DFT results

Within PBEsol, trigonal K2BaMnV2O8 in P-3m1 is found to have a magnetization M of 0.4 Bohr magnetons per atom.

rhombohedral Sb2Se2Te in R-3m (uniaxial [0001] strain of -2%) was studied in B3LYP+SOC, where its calculated energy band gap equals 0.8 eV.

Within HSE06, cubic Ba2IrO6 in Fm-3m (ε_biax = +4.5% in the (110) plane, all other strains zero) (remark: doubtful: the cells may be in different spin or electronic states, so their differences needn't come from the stated change) is found to have a N(E) within ~0.2 eV of E_F of 0.487 states/eV per atom, a ΔE vs. the undeformed cell of 20.79 meV atom⁻¹ and a mean in-plane stress σ_∥ (positive = tensile) of 4.290 GPa.

BaAuP in P-6m2 (+1.5% uniaxial strain along [0001]) was studied in r²SCAN, where its N(E) within ~0.2 eV of E_F equals 0.114 states/eV per atom, its ΔE vs. the undeformed cell equals 1.314 meV atom⁻¹ and its σ (uniaxial, tension positive) equals 1.219 GPa.

tetragonal Co2Al3 in I4/mmm was studied in PBEsol, where its orbital part of the moment on the most strongly magnetic element equals 0.024 μ_B, its VRH Poisson's ratio equals 0.269, its longitudinal sound velocity v_l (polycrystalline) equals 7.129 km s⁻¹, its isotropic aggregate V_S equals 4.010 km s⁻¹ and its θ_D from the mean sound velocity equals 578.5 K.

monoclinic HfZrVS6 in Cm (non-spin-polarized) was studied in rVV10, where its volume per atom equals 21 Å³ per atom.

Within HSE06, Zr2CrWTa4C8 in P-1 (+1.5% biaxial strain in the (001) plane) is found to have a magnetization M of 0.1 Bohr magnetons per atom.

Within BEEF-vdW, monoclinic Ru2Pd8Ga in C2/m is found to have a calculated energy band gap of 0.0 eV.

Within PBEsol, hexagonal NbW2AlC2 in P63/mmc is found to have a volume per atom of 12 Å³ per atom.

Ba2AgAu4Sb3 in P-4m2 was studied in BEEF-vdW, where its N(E) within ~0.2 eV of E_F equals 0.293 states/eV per atom.

Within SevenNet-0 (machine-learned potential), trigonal MgGeZnSe3 in P3m1 (1 GPa) is found to have a volume per atom of 21 Å³ per atom.

trigonal TlNiInF6 in P312 (lattice fixed to that of TlNiGaF6) was studied in optB88-vdW, where its magnetization M equals 0.2 Bohr magnetons per atom.

Au2CdSnS4 in I-42m was studied in HSE06, where its volume per atom equals 24 Å³ per atom.

cubic Ba2FePtO6 in Fm-3m (ε_biax = +1.6% in the (110) plane, all other strains zero) was studied in r²SCAN, where its magnetization M equals 0.6 Bohr magnetons per atom.

trigonal BaRhO6Br in P312 (lattice fixed to that of BaRhO6I) was studied in r²SCAN, where its bulk elastic modulus equals 79 GPa.

Within GW (G0W0@HSE06), hexagonal dirubidium hexafluoromanganate (ferromagnetic order) is found to have a calculated energy band gap of 8.3 eV.

Within MGGAC, β-Zn2V2O7 in C2/m (+5.4% shear strain between [010] and [100]) is found to have a calculated smallest valence-to-conduction band gap at the same k-point of 3.034 eV.

rhombohedral Ta4Ge3P in R-3m was studied in r²SCAN+SOC, where its N(E) within ~0.2 eV of E_F equals 0.355 states/eV per atom.

Within optPBE-vdW, orthorhombic Co5GaC2 in Immm is found to have a calculated energy band gap of 0.0 eV.

cubic AuZnAs in P-43m was studied in SCAN+rVV10 (remark: doubtful), where its N(E) within ~0.4 eV of E_F equals 0.416 states/eV per atom.

monoclinic ScGa2AlN4 in Pm (+6.75% [100]/[010] shear strain) was studied in r²SCAN (remark: doubtful), where its hole effective mass (harmonic mean over directions) equals 1.316 m0.

Cu2ZnSnS4 in Pmn21 was studied in PBEsol (remark: doubtful: the gap is so narrow that the bands may be crossed or inverted), where its calculated energy band gap equals 0.1 eV.

Within HSE06, hexagonal TaCu3 in P-6m2 is found to have a formation energy from the elements of 0.2 eV/atom.

Within rigid-ion Morse (force field), tetragonal CaTiO3 in I4/mcm (-0.75% uniaxial strain along [001]) is found to have a volume per atom of 11 Å³ per atom. When unstrained CaTiO3 (I4/mcm) is measured, the volume is 11.76 Å³/atom (298 K, diffraction).